* cubic AlLaF6 (space group Fm-3m), +1% uniaxial strain along [110]: CHGNet 0.3.0 (machine-learned potential) atomic volume 18.0 Å³/atom
* rhombohedral RbCl3 (space group R-3m): PET-OMAD-S (machine-learned potential) atomic volume 42.1 Å³/atom
* tetragonal Au2InSb (space group P4/mmm), +1% uniaxial strain along [100]: LDA atomic volume 22.0 Å³/atom
* orthorhombic LiNCO (space group Cmcm): MACE-MPA-0+D3(BJ) (machine-learned potential) (remark: doubtful: it relaxed to a cell whose proportions differ from the given one's by over 8%) atomic volume 11.9 Å³/atom
* hexagonal Co3NbGe2 (space group P6_3/mmc): MACE-MPA-0 (machine-learned potential) atomic volume 12.8 Å³/atom
* Ta2Ti3 (space group C2/m): r2SCAN atomic volume 17.6 Å³/atom
* cubic CoMoTaTi (space group F-43m): MACE-MPA-0 (machine-learned potential) atomic volume 15.0 Å³/atom
* PdAuAl2 (space group Fm-3m): r2SCAN atomic volume 15.0 Å³/atom
* monoclinic Mn6S4SeTe (space group Cm), +1% uniaxial strain along [001]: PBEsol (remark: not the ground state) atomic volume 22.3 Å³/atom
* K2SrSb2O7 (space group I4/mmm): MS2 atomic volume 14.3 Å³/atom
* 2H-InAs, +3% uniaxial strain along [0001]: LDA atomic volume 28.3 Å³/atom [observed: unstrained InAs (F-43m): volume = 27.79 Å³/atom (diffraction)]
* monoclinic Ag5Pt (space group C2/m): optPBE-vdW atomic volume 17.5 Å³/atom
* Pt3Ni7 (space group Amm2): PET-OMat-S (machine-learned potential) atomic volume 12.4 Å³/atom
* TaW3Se8 (space group P-6m2): rev-vdW-DF2 atomic volume 21.0 Å³/atom
* tetragonal GaNiAuPt (space group P4/nmm): MACE-MPA-0 (machine-learned potential) atomic volume 14.7 Å³/atom
* TiSiC2 (space group P63mc), -0.75% uniaxial strain along [11-20]: r2SCAN atomic volume 11.7 Å³/atom
* monoclinic Cu4AuAg (space group C2/m), -0.5% uniaxial strain along [010]: PBEsol atomic volume 13.4 Å³/atom
* tetragonal InAuNi2 (space group P4/mmm), -0.75% biaxial strain in the (100) plane: r2SCAN atomic volume 14.3 Å³/atom
* ScTi5N6 (space group C2/m), at 4 GPa: PET-MAD-S 1.6 (machine-learned potential) atomic volume 9.7 Å³/atom
* SrCaHf2O6 (space group P4/mmm): MS2 atomic volume 13.6 Å³/atom
* cubic Ga2In6N (space group Fm-3m): HSE06 atomic volume 23.0 Å³/atom
* Ni2Cu (space group P-3m1), +1.5% biaxial strain in the (0001) plane: EAM (force field) atomic volume 11.4 Å³/atom
* orthorhombic TaGaBa4O8 (space group Cmmm): PBEsol atomic volume 15.4 Å³/atom
* orthorhombic Pt4MoTi (space group Pmmm): r2SCAN atomic volume 15.2 Å³/atom